LaAgSb2 [P4/nmm] by r2SCAN -> V/N 26.9 Å³ per atom
AuSe [C2/m] by PBEsol -> V/N 22.3 Å³ per atom; vs observed: volume 23.02 Å³/atom (diffraction)
NaV2O4 [C2/c] by r2SCAN+D4 -> V/N 11.5 Å³ per atom; vs observed: volume 11.58 Å³/atom (293 K, diffraction)
Y2Mo4O15 [P21/c] by r2SCAN -> V/N 15.9 Å³ per atom; vs observed: volume 15.79 Å³/atom (293 K, diffraction)
Ba3Cr2O8 [R-3m] by BLYP -> V/N 16.8 Å³ per atom; vs observed: volume 15.68 Å³/atom (296 K, diffraction)
ZrSe3 [P21/m] by PBEsol -> V/N 23.4 Å³ per atom; vs observed: volume 23.89 Å³/atom (diffraction)
rock salt MgS by HSE06 -> V/N 17.6 Å³ per atom; vs observed: volume 17.61 Å³/atom (diffraction)
PbTaSe2 [P-6m2] by r2SCAN -> V/N 24.5 Å³ per atom; vs observed: volume 23.96 Å³/atom (diffraction)
RbCuZrSe3 [Cmcm] by MS2 -> V/N 25.2 Å³ per atom
(NH4)6Sb4(SO4)3F12 [P3] by LDA -> V/N 9.6 Å³ per atom
Ba5Ta4O15 [P-3m1] by rVV10 -> V/N 14.8 Å³ per atom; vs observed: volume 14.23 Å³/atom (diffraction)
2H-MoSe2 by PBE -> V/N 24.1 Å³ per atom
Mg2Si [Fm-3m] by optB86b-vdW -> V/N 21.2 Å³ per atom; vs observed: volume 21.22 Å³/atom (diffraction)
pyrite-type MnTe2 [Pa-3] by optB86b-vdW -> V/N 23.2 Å³ per atom; vs observed: volume 27.89 Å³/atom (diffraction)
TbN [Fm-3m] by vdW-DF2 -> V/N 16.0 Å³ per atom; vs observed: volume 15.01 Å³/atom (diffraction)
MoPt2-type VPt2 by MACE-MPA-0 (a learned potential that was trained on PBE), at its own relaxed structure and not DFT's -> V/N 14.7 Å³ per atom; vs observed: volume 14.39 Å³/atom (diffraction)